* Nb5Ni, (010) surface slab, ≈13-Å-thick layer, film plane {110} in the underlying cubic frame, outermost Nb exchanged for V: HISS+SOC density of states within about 0.2 eV of the Fermi level 0.810 states/eV per atom
* Ir3Cu2 (10-11) surface (R-3m), 9.2 Å thick film: HSE06 hybrid DFT density of states within about 0.2 eV of the Fermi level 0.677 states/eV per atom
* Sc4Ru2ZnGa (11-20) surface (R-3m), 9.1 Å thick film: r2SCAN meta-GGA density of states within about 0.2 eV of the Fermi level 0.681 states/eV per atom
* NiSeS (R-3m), sheet, 1 layer: OFR2 density of states within about 0.2 eV of the Fermi level 0.433 states/eV per atom
* HfZrCu3 (Cmcm): optB88-vdW density of states within about 0.2 eV of the Fermi level 0.693 states/eV per atom
* CoNi3 (P4/mmm): vdW-DF2 density of states within about 0.2 eV of the Fermi level 1.134 states/eV per atom, mean Fermi velocity 2.975 10⁵ m/s, spin polarisation near the Fermi level -72.51 %, largest spin moment on one atom 1.683 μB; vs experimental value: CoNi3 (alloy, Fm-3m): ordered moment = 1.9 μB (for Co, neutron diffuse scattering)
* TaRh3, (0001) surface slab, film thickness ~11 Å: r2SCAN meta-GGA density of states within about 0.2 eV of the Fermi level 0.925 states/eV per atom
* Ta8Nb (110) surface (I4/mmm), 7.0 Å thick film: r2SCAN meta-GGA density of states within about 0.2 eV of the Fermi level 1.354 states/eV per atom